DFT results

With HSE, we obtain for CuAuZnGeSe4 (I-4) a volume of 23.4 Å³/atom.
Calculations on BaSe3 (P-421m, #113) with GGA-PBEsol yield a volume of 26.9 Å³/atom. Measurements on it find a volume of 28.15 Å³/atom (diffraction).
With r2SCAN+rVV10, we obtain for In2Al2SeTe3 (P3m1) a volume of 31.8 Å³/atom.
With GGA-PBEsol, we obtain for RuSn2 (I4/mcm, #140) (+1% biaxial strain parallel to (110)) a volume of 19.5 Å³/atom. Measurements on unstrained RuSn2 (I4/mcm) find a volume of 19.37 Å³/atom (diffraction).
With GLLB-SC, we obtain for GaAl2N3 (I-4m2) (-1.5% uniaxial strain along [001]) a calculated smallest direct gap of 5.168 eV. In the lab, GaAl2N3 (alloy, P63mc) shows a band gap of 4.87 eV (film, optical transmittance and reflectance).
Calculations on CuGaW2O6 (R3) (+1.6% biaxial strain in the (0001) plane) with r²SCAN yield a strain normal to the (0001) plane of -1.456 %.
With r²SCAN, we obtain for CaCd3 (Pm-3m, #221) (fixed CaIn3 cell) a density of states within about 0.2 eV of the Fermi level of 0.552 states/eV per atom, a mean Fermi velocity of 8.521 10⁵ m/s, a Drude plasma energy (mean over directions) of 7.472 eV and a resistivity times mean free path, ρλ (mean over directions) of 9.241 10⁻¹⁶ Ω m².
With HSE, we obtain for scheelite-type BaWO4 (I41/a) (-3% biaxial strain in the (001) plane, other dimensions held) a calculated smallest direct gap of 6.449 eV.
Calculations on PtRuSi4Ti4 (C2/m, #12) with HSE yield a formation energy of -0.86 eV/atom.
Calculations on zircon-type HfO4Si with LDA yield a calculated band gap of 5.53 eV. As measured, HfO4Si (amorphous) has a band gap of 6.0 eV.
With mBEEF, we obtain for CaLa2Al2 (Cmmm) a volume of 32.9 Å³/atom.
Calculations on Pt2CuIn (I4/mmm) with GGA-PBEsol (remark: without LO-TO splitting) yield a highest zone-center phonon of 199 cm-1.